First-principles data

HSE06+D3 run on scandium triiodide (ScI3) (space group R-3), ultrathin sheet, number of layers: 1 finished: computed E_g^dir = 3.454 eV
r2SCAN+D3(BJ) run on BeCd4SSe4 (space group R3m) finished: computed E_g^dir = 1.306 eV
r²SCAN run on Cu2AlBSe4 (space group I-4), (100) surface, 10.8 Å thick finished: computed E_g^dir = 0.759 eV
r²SCAN run on chalcopyrite BeGeN2, (110) surface, 8.9 Å thick finished: computed E_g^dir = 2.447 eV; vs measured: bulk BeGeN2 (Pmc21): band gap 4.9 eV (powder, diffuse reflectance)